Simulation summary

HSE06+D3 run on CaC2 [I4/mmm] finished: calculated smallest direct gap = 3.68 eV
BEEF-vdW run on cubic Co₂TiGa [#225] finished: unit-cell parameter a = 5.855 Å; vs experiment: a = 5.848 Å (diffraction)
B3LYP run on tetragonal CeRhIn₅ [#123] finished: formation energy per atom = -0.58 eV per atom
vdW-DF3-opt2 run on monoclinic BiMnO₃ (bismuth manganite) [#15] finished: unit-cell parameter a = 9.545 Å, b-axis length = 5.527 Å, c-axis length = 9.673 Å, β = 108.53 °; vs experiment: a = 9.552, b = 5.627, c = 9.878 Å (single crystal, 300 K, single-crystal X-ray diffraction, on the paper's own axes)
r2SCAN0 run on SeO2 [P42/mbc] finished: unit-cell parameter a = 8.397 Å, c-axis length = 5.026 Å; vs experiment: a = 8.37, c = 5.062 Å (tetragonal)
HSEsol run on monoclinic Cs₂SnP₂Se₆ [#14] finished: formation energy per atom = -0.69 eV per atom
HSE06 with spin-orbit coupling run on NaCl-type sodium bromide, geometry from r2SCAN plus rVV10 nonlocal correlation finished: calculated smallest direct gap = 5.31 eV; vs experiment: band gap = 7.1 eV
revTPSS run on B2 ScRu [Pm-3m] finished: unit-cell parameter a = 3.178 Å; vs experiment: a = 3.203 Å (CsCl type)
LDA run on RuGa2 [Fddd] finished: formation energy per atom = -0.44 eV per atom; vs experiment: formation enthalpy = -123 kJ/mol (powder, high-temperature direct synthesis calorimetry)
r2SCAN+D4 run on rock salt chromium nitride [#225] finished: unit-cell parameter a = 4.129 Å; vs experiment: a = 4.14 Å (fcc metal lattice, 298 K)
HSEsol run on marcasite iron ditelluride [#58] finished: volume per atom = 20.4 Å³ per atom; vs experiment: volume = 21.44 Å³/atom (diffraction)
PBE run on Cs3Sb2Br9 [P-3m1] finished: unit-cell parameter a = 8.149 Å, c-axis length = 9.958 Å; vs experiment: a = 7.902, c = 9.712 Å (layered vacancy-ordered perovskite, 300 K, powder XRD)
r2SCAN+rVV10 run on monoclinic Zn₂Te₃O₈ [#15] finished: formation energy per atom = -1.33 eV per atom; vs experiment: formation enthalpy = -1.373 eV/atom (powder, 298.15 K, acid-solution calorimetry in 5 N HCl)
B3LYP run on tetragonal WOCl₄ (tungsten oxytetrachloride) [#79] (remark: it relaxed far from the starting structure) finished: calculated smallest direct gap = 3.44 eV
LAK run on diopside (calcium magnesium metasilicate) finished: bulk elastic modulus = 121 GPa; vs experiment: bulk modulus = 108 GPa (diopside, Reuss average from single-crystal elastic constants)
BLYP run on monoclinic ZrS₃ (zirconium trisulfide) [#11] (remark: it relaxed far from the starting structure; without LO-TO splitting) finished: ω_max(Γ) = 500 cm⁻¹; vs experiment: highest zone-centre phonon = 527 cm⁻¹ (298 K, Ag mode, Raman)